YScSiO5 [C2, no. 5], Cl incorporated on the O sublattice (site 3 of 10), 1 in 20 / GGA-PBE / net spin moment of the cell 1 μB / largest spin moment on one atom 0.488 μB
Mo / GGA-PBE / density of states within about 0.2 eV of the Fermi level 0.623 states/eV per atom / mean Fermi velocity 8.036 10⁵ m/s
hexagonal WSi2, (0001)-oriented surface, 8.8 Å film / GGA-PBEsol / mean distance to the nearest neighbour 2.485 Å / distance between the film's outermost nuclei 6.738 Å / shortest distance between two atoms 2.425 Å
hafnium zirconium nitride Hf4ZrN5 [Immm, no. 71] / LAK (remark: doubtful: it includes the strain energy of another functional's geometry) / formation energy -1.81 eV/atom
gallium aluminum antimonide Ga2AlSb3 [C2221, no. 20], (110)-oriented surface, 11.6 Å film / GGA-PBEsol / electron affinity 4.08 eV
calcium mercury arsenide CaHgAs [P-62m, no. 189] / PET-MAD-S 1.6 (machine-learned potential) / formation energy -0.70 eV/atom
rock salt MnO, (001)-oriented surface, 4.3 Å film / vdW-DF-C09 (remark: not the ground state) / calculated band gap 0.00 eV [expt.: bulk MnO (manganosite, Fm-3m): band gap = 3.6 eV]
vanadium molybdenum germanide VMoGe4 [P21/m, no. 11] / PET-OMat-S (machine-learned potential) / shear modulus (Hill average) 90.03 GPa / Young's modulus (Hill average) 222.1 GPa / Poisson's ratio (Hill average) 0.234 / longitudinal speed of sound in a polycrystal 5.815 km/s / transverse speed of sound in a polycrystal 3.428 km/s / elastic Debye temperature 450.7 K
aluminum selenide Al2Se3 [Cc, no. 9], neutral vacancy on the Se sublattice (site 2 of 3), 30-atom cell / PBE+D3(BJ) / calculated widest gap near the Fermi level 1.502 eV / calculated gap between filled and empty levels 1.502 eV [expt.: undoped Al2Se3 (Cc): band gap = 3.1 eV]
vanadium cobalt nickel silicide V2CoNiSi2 [P-4m2, no. 115] / BLYP / magnetic moment 0.14 μB/atom
TlBiSeTe [R3m, no. 160], (11-20)-oriented surface, 4.3 Å film / HSEsol / calculated smallest direct gap 1.760 eV
zirconium telluride ZrTe2 [P-3m1, no. 164], two-dimensional structure, 2 layers / LDA / work function 5.14 eV